Pt₁₀PbGe (space group Pmmm, No. 47)
functional: PBEsol
cell volume per atom: 15.6 Å³/atom

Ti₂TaMoC₃ (space group P1̄, No. 2), P1̄ ordering, 80% unlike pairs
functional: PET-MAD-S 1.6 (machine-learned potential)
cell volume per atom: 11.8 Å³/atom

Co₃PtCu₄ (space group P2/m, No. 10), under biaxial strain of -0.8% in the (001) plane
functional: EAM (force field)
cell volume per atom: 11.6 Å³/atom

NbIr₃ (space group P6₃/mmc, No. 194)
functional: LDA
cell volume per atom: 14.4 Å³/atom
experiment: NbIr3 (Pm-3m): volume 14.72 Å³/atom (diffraction)